Cs4Si4Te3Se7 (space group Cc) / r2SCAN+rVV10 / formation energy -0.89 eV per atom
LiPt5Cu2Zn2H2 (space group P4/mmm) / DFT (PBEsol) / density 14.85 g/cm³ / energy above competing phases 102 meV/atom / states at Fermi level 0.25 per eV per atom
ThHf3Zr4TeS23 (space group Pm) / r2SCAN+rVV10 / shear modulus 24 GPa / Young's modulus 60 GPa
(10-10)-oriented BaGeF6 surface (space group R-3m) / r2SCAN+rVV10 / surface energy 0.50 J/m²
Ta2Mo3 (space group I4/mmm), spin-orbit: if heavy / the Boltzmann equation for a metal (on r2SCAN's electron-phonon coupling, with PBEsol's spin-orbit correction) / phonon-limited resistivity at 300 K 6.05 μΩ cm / phonon-limited resistivity at 300 K along the best direction in r2SCAN, with any correction for spin-orbit coupling 5.37 μΩ cm / ratio of the highest to the lowest resistivity by direction in r2SCAN, with any correction for spin-orbit coupling 1.51 / mean free path of electrons at 300 K in r2SCAN, with any correction for spin-orbit coupling 15.6 nm / Drude lifetime of the electrons at 300 K in r2SCAN, with any correction for spin-orbit coupling 17.3 fs / resistivity at 300 K of a square wire 8 nm wide in r2SCAN, with any correction for spin-orbit coupling 15.4 μΩ cm [experiment: Mo0.6Ta0.4 (alloy, Im-3m): resistivity = 21.2 μΩ cm (273 K, dc four-probe)]
AgAs2 (space group P21/c) / DFT (r2SCAN) / shear modulus 22 GPa / Young's modulus 59 GPa
V7Fe17Ga4Al4 (space group I4/mmm), double counting: fixed, bands: r2scan, kelvin: 600 / r2SCAN+DMFT at 600 K with a fixed double counting, paramagnetic, with an assumed rate for phonons / resistivity at 600 K by DMFT 1090 μΩ cm
Mn2CoB (space group Pnma) / DFT (r2SCAN) / shear modulus 95 GPa / Young's modulus 228 GPa
Th4As5S3 (space group P4mm) / r2SCAN+rVV10 / bulk modulus 106 GPa
CaYTe2 (space group P-3m1) / vdW-DF-cx / net magnetic moment 0.00 μB per atom
Mg3Zr12N16 (space group R-3m) / DFT (r2SCAN) / least plasma energy over polarisations 5.03 eV / ratio of the second-greatest to the greatest of the three principal plasma energies 1 / share of sunlight that a flat surface absorbs 44 % / transmittance of daylight through a film 10 nm thick 81 % / plasmonic quality −ε1/ε2 at 633 nm 0.00 / reflectance at 633 nm 10 %
MgNi4O8 (space group R-3m) / r2SCAN+U / shear modulus 74 GPa / Young's modulus 183 GPa
LaSbO (space group P21/m) / DFT (r2SCAN) / bulk modulus 66 GPa
KLiLu2O4 (space group R3m) / hybrid DFT (HSE06) / computed band gap 4.93 eV
LaAuAl4Ge2 (space group R-3m) / DFT (r2SCAN) / net magnetic moment 0.00 μB per atom
Ga2As2H2ICl (space group P3m1) / HSEsol / formation energy -0.43 eV per atom